Simulation summary

Calculations on the (100) face of tetragonal CsAgCl2 (film thickness 9.9 Å) with PET-OMAD-S (machine-learned potential) yield a surface energy of 0.17 J/m².

With DFT-PBEsol, we obtain for the (10-11) surface of CoCu (R-3m) (8.5 Å film) a work function φ of 4.86 eV.

With PET-MAD-S 1.6 (machine-learned potential), we obtain for a neutral Ti vacancy (next to 3 N) in Ti4BN2 (Cmcm) (42-atom cell, from the pure elements) a defect formation enthalpy ΔHf of 3.76 eV.

Calculations on MgSc2Br6 (C2/m) with rVV10 yield a lowest q = 0 optical phonon frequency ν_opt (minus sign if imaginary) of 55.73 cm-1.

With DFT (r2SCAN), we obtain for a neutral lead-on-zirconium antisite defect (PbZr) (5-fold site) in hexagonal Zr5Pb3 (No. 193) (lead-rich, 32 atoms/cell) a defect formation enthalpy ΔHf of 1.36 eV.

Calculations on O substituting for F (next to 4 Rb) in Rb3PdF5 (P4/mbm) (1 in 20) with hybrid DFT (HSE06) (remark: doubtful) yield a calculated width of the largest electronic gap close to EF of 2.999 eV.

With DFT-PBEsol, we obtain for orthorhombic EuCa2Sn4 (No. 71) a magnetization M of 1.00 μ_B/atom.

With SevenNet-0 (machine-learned potential), we obtain for chlorine on the carbon site (ClC) in MAX-phase Nb2GaC (site fraction 1/8) a ΔE_sub of 1.86 eV.

Calculations on the (001) face of cubic Ta4InSe4S4 (No. 216) (film thickness 10.4 Å) with hybrid DFT (HSE06) (remark: doubtful: it includes the strain energy of another functional's geometry) yield a surface energy of 0.24 J/m².

With DFT (LDA), we obtain for the (0001) surface of V (Im-3m) (10.6 Å film) an electronic DOS in a window of about ±0.2 eV centered on the Fermi energy of 1.553 states/eV per atom.

Calculations on the (001) face of orthorhombic Na3BrI2 (No. 71) (film thickness 13.3 Å) with DFT-PBEsol yield an IP of 5.75 eV.

Calculations on a neutral Ni vacancy (site 1 of 4) in Ca3LaNi8 (R3m) (36-atom cell) with DFT-PBEsol yield an electronic DOS in a window of about ±0.4 eV centered on the Fermi energy of 0.774 states/eV per atom.

Calculations on arsenic on the silicon site (AsSi) (site 3 of 5) in tetragonal W3Mo2Si10 (No. 139) (dopant: As, 10%) with DFT (r2SCAN) yield an electronic DOS in a window of about ±0.4 eV centered on the Fermi energy of 0.173 states/eV per atom.

With evGW@r2SCAN, we obtain for monoclinic CuZnGaSe3 (No. 8) a calculated width of the largest electronic gap close to EF of 0.779 eV and a calculated gap between the highest occupied and lowest unoccupied levels of 0.779 eV.

With HISS+SOC, we obtain for the (11-20) face of hexagonal Sc4C2SSe (No. 187) (film thickness 8.6 Å) (remark: doubtful: this k-mesh is coarse for a metal) an IP of 4.77 eV.

With optB88-vdW, we obtain for iodine on the selenium site (ISe) (site 1 of 3) in monoclinic BaYBSe4 (No. 11) (site fraction 1/16) (remark: doubtful: it includes the strain energy of another functional's geometry) a ΔE_sub of 0.57 eV.

Calculations on orthorhombic AgCu2PS4 (No. 31) with hybrid DFT (HSE06) yield a ΔHf of -0.37 eV atom⁻¹.

Calculations on a neutral Bi vacancy (site 1 of 2) in CsRbMg2Bi2 (P4mm) (24-atom cell) with DD-r2SCANH yield a largest atomic spin magnetic moment of 0.021 μB.

Calculations on the (100) face of tetragonal Ba8La (No. 139) (film thickness 6.3 Å) with vdW-DF3-opt2 yield a work function φ of 2.66 eV.

With WC, we obtain for a slab model of the (11-20) surface of LaAuAs (film thickness ~9 Å, plane indexed on the ordered lattice, Ni replacing the outermost Au atoms) a work function φ of 2.84 eV.

With DFT (LDA), we obtain for the (001) surface of SrIr4Ga2Ge4 (I-42m) (8.9 Å film) an electronic DOS in a window of about ±0.2 eV centered on the Fermi energy of 0.476 states/eV per atom.

With DFT-PBEsol, we obtain for rhombohedral Hf3VFe8 (No. 160) (remark: doubtful) an electronic DOS in a window of about ±0.4 eV centered on the Fermi energy of 1.094 states/eV per atom, a spin polarization near the Fermi level of -16.32 % and a largest atomic spin magnetic moment of 1.730 μB.

Calculations on hafnium on the zirconium site (HfZr) (site 4 of 4) in trigonal Zr5Te6 (No. 164) (site fraction 1/15) with SOGGA yield an electronic DOS in a window of about ±0.4 eV centered on the Fermi energy of 0.570 states/eV per atom.

Measurements on undoped MgBi2O6 (trirutile, P42/mnm) find a band gap of 1.66 eV (powder, UV-Vis diffuse reflectance). Calculations on nitrogen on the oxygen site (NO) (site 1 of 2) in trirutile MgBi2O6 (site fraction 1/24) with hybrid DFT (HSE06) yield a calculated width of the largest electronic gap close to EF of 1.008 eV, a calculated gap between the highest occupied and lowest unoccupied levels of 1.008 eV, a net spin magnetisation per cell of 1 μB and a largest atomic spin magnetic moment of 0.874 μB.